{"compound": "Sn2TeSe6", "space_group": "P-31m, #162", "method": "LDA", "theoretical band gap [eV]": 0.3}
{"compound": "anatase-type SnO2", "method": "evGW0@r2SCAN", "theoretical band gap [eV]": 4.0, "expt.": "SnO2 (P42/mnm): band gap 3.7 eV (n-type)"}
{"compound": "AgCu2SbTe4", "space_group": "I-42m, #121", "system": "+1.5% biaxial strain in the (110) plane", "method": "r2SCAN", "theoretical band gap [eV]": 0.0}
{"compound": "Cu3CdZn2S6", "space_group": "P3m1, #156", "method": "PBEsol", "theoretical band gap [eV]": 0.0}
{"compound": "CaMnCr4Se8", "space_group": "F-43m, #216", "system": "+1% uniaxial strain along [111]", "method": "HSE06", "theoretical band gap [eV]": 1.3}
{"compound": "CaGa2SiN4", "space_group": "I-42m, #121", "system": "at 6 GPa", "method": "r2SCAN+D3(BJ)", "theoretical band gap [eV]": 2.6}
{"compound": "Nb3Co", "space_group": "Fm-3m", "method": "mBEEF", "theoretical band gap [eV]": 0.0}
{"compound": "Ti4MoAl3", "space_group": "I4/mmm, #139", "method": "HISS", "theoretical band gap [eV]": 0.0}
{"compound": "AuInPd", "space_group": "R-3m", "method": "HSE06", "theoretical band gap [eV]": 0.0}
{"compound": "3R-MoS2", "space_group": "R3m", "system": "-2.4% biaxial strain in the (0001) plane, other dimensions held", "method": "rev-vdW-DF2", "theoretical band gap [eV]": 0.9}
{"compound": "Sc3Ru2Cu", "space_group": "P4/mmm, #123", "system": "on the lattice of Ti3Ru2Cu", "method": "HSE06", "theoretical band gap [eV]": 0.0}
{"compound": "TiSnPtS6", "space_group": "R3", "system": "at 4 GPa", "method": "HSE06+D3(BJ)", "theoretical band gap [eV]": 0.7}
{"compound": "LiIrSe2", "space_group": "R-3m, #166", "system": "+3% biaxial strain in the (11-20) plane", "method": "revPBE0", "theoretical band gap [eV]": 2.4}
{"compound": "WRu2Ga", "space_group": "P4/mmm, #123", "method": "PBEsol+DMFT", "theoretical band gap [eV]": 0.0}
{"compound": "CdBiO2I", "space_group": "I4mm, #107", "method": "DD-r2SCANH", "theoretical band gap [eV]": 2.9, "expt.": "CdBiO2I (alloy, I4/mmm): band gap 2.52 eV (nanostructure, optical absorption edge)"}
{"compound": "Ga5AlP4Sb2", "space_group": "Pmm2, #25", "system": "+1.5% biaxial strain in the (001) plane, other dimensions held", "method": "B1WC", "theoretical band gap [eV]": 1.0}
{"compound": "BSe", "space_group": "P-3m1, #164", "method": "r2SCAN+rVV10", "theoretical band gap [eV]": 2.1}
{"compound": "kesterite CuAgZnSnS4", "method": "HISS", "theoretical band gap [eV]": 2.1, "expt.": "CuAgZnSnS4 (I-4): band gap 1.57 eV (film, reflectance)"}
{"compound": "D03 Mn3Si", "method": "HSE06", "theoretical band gap [eV]": 0.0, "expt.": "band gap 0 eV (metallic, no gap)"}
{"compound": "WTaPd4", "space_group": "P4/mmm, #123", "method": "HISS", "theoretical band gap [eV]": 0.0}
{"compound": "Ga2AlAs3", "space_group": "I-4m2, #119", "system": "on the lattice of Ga2AlP3", "method": "PBEsol", "theoretical band gap [eV]": 1.1}
{"compound": "Mg4Cd2TeSe5", "space_group": "P1", "method": "revTPSS", "theoretical band gap [eV]": 1.9}
{"compound": "La3Y3InGa2Ge3", "space_group": "C2", "system": "+1.5% biaxial strain in the (001) plane", "method": "HSE06", "theoretical band gap [eV]": 0.0}
{"compound": "MgCd4Se5", "space_group": "I-4", "method": "PBEsol", "theoretical band gap [eV]": 0.9}